First-principles data

When AlN (space group P63mc) (start: HSE06) is calculated with G0W0 from HSE06, the minimum direct G0W0 band gap (HSE06 starting point) is 4.01 eV and the Eg^dir − Eg (HSE06+G0W0) is 0.18 eV. Measurements on AlN (F-43m) find a smallest direct gap of 5.93 eV (film, spectroscopic ellipsometry).
We ran G0W0 from HSE06 on BiMg2GaO6 (space group R3) (start: HSE06) and found that its minimum direct G0W0 band gap (HSE06 starting point) is 3.69 eV and its Eg^dir − Eg (HSE06+G0W0) is 0.11 eV.